DFT results

Compound & Space group & Method & Remark & Volume per atom [Å^3/atom] & experiment \\
\hline
ordered PtGe0.5Si0.5 & P21/m, No. 11 & PET-OMat-S (machine-learned potential) & - & 16 & - \\
RuNiAl3 & I4mm, No. 107 & DFT (PBE) & - & 13 & - \\
ThScAs2 & P4/mmm, No. 123 & DFT (PBEsol) & - & 24 & - \\
TaVNbWO8 & Imm2, No. 44 & PET-OMat-S (machine-learned potential) & - & 12 & - \\
FeB-type titanium monosilicide & Pnma, No. 62 & DFT (PBEsol) & - & 14 & - \\
HfZrNb2O8 & I-42m, No. 121 & DFT (PBEsol) & - & 11 & - \\
ordered Ta0.5Nb0.5Se4 & P422, No. 89 & PET-OMAD-S (machine-learned potential) & - & 22 & - \\
CdZn4S4Se & Cm, No. 8 & Stillinger-Weber (force field) & - & 21 & - \\
TeO3 & Pnma & SevenNet-l3i5 (machine-learned potential) & - & 12 & TeO3 (R-3c): volume = 11.27 Å³/atom (diffraction) \\
HfZrW2O8 & C222, No. 21 & DFT (PBE) & - & 13 & - \\
ZrTa2C3 & Immm, No. 71 & DFT (PBE) & - & 12 & - \\
BaPbSr2Ti4O12 & P4/mmm, No. 123 & DFT (PBE) & - & 13 & - \\
TiVO4 & Cmmm, No. 65 & MACE-MPA-0 (machine-learned potential) & - & 11 & - \\
ordered Cd0.5Zn0.5Te & R3m, No. 160 & PET-OMAD-S (machine-learned potential) & - & 31 & - \\
wurtzite beryllium oxide & P63mc, No. 186 & MACE-MPA-0 (machine-learned potential) & - & 7 & volume = 6.90 Å³/atom (diffraction) \\
zincblende boron phosphide & - & DFT (PBEsol) & - & 12 & volume = 11.77 Å³/atom (diffraction) \\
Na2MnCl4 & Pbam & DFT (PBE) & - & 23 & volume = 22.66 Å³/atom (diffraction) \\
yttrium niobate & P21, No. 4 & DFT (PBE) & - & 12 & YNbO4 (C2/c): volume = 12.36 Å³/atom (diffraction) \\
GaAlP2 & P-4m2 & DFT-LDA & - & 20 & - \\
ordered InP0.75Sb0.25 & P-43m, No. 215 & r2SCAN meta-GGA & - & 28 & - \\
MgZn2Cd3O6 & Cm & SevenNet-0 (machine-learned potential) & - & 15 & - \\
lead(II) oxide & P4/nmm, No. 129 & r2SCAN+rVV10 & - & 20 & volume = 19.68 Å³/atom (77 K, diffraction) \\
MgCd2ZnCo2O6 & Cm & DFT (PBE) & - & 14 & - \\
PbSnSe2 & R-3m & DFT (PBEsol) & - & 27 & - \\
ScLaBiFeO6 & R3, No. 146 & r2SCAN+rVV10 & not the ground state & 13 & - \\
Co4NiCu & Cm, No. 8 & MACE-MPA-0 (machine-learned potential) & - & 11 & - \\
NaLi3Nb4O12 & R3 & DFT (PBEsol) & - & 11 & - \\
SnGe3SeSTe2 & Pm, No. 6 & DFT (PBE) & - & 27 & - \\
SnPbS2 & P4/mmm, No. 123 & DFT (PBEsol) & - & 25 & - \\
Zn3CdTeSe2S & Cm, No. 8 & Stillinger-Weber (force field) & - & 25 & - \\
MnFe2Ni3 & P2/m, No. 10 & PET-OMat-S (machine-learned potential) & - & 11 & - \\
ordered Mg0.8Zn0.2O & Immm, No. 71 & MACE-MPA-0 (machine-learned potential) & - & 10 & - \\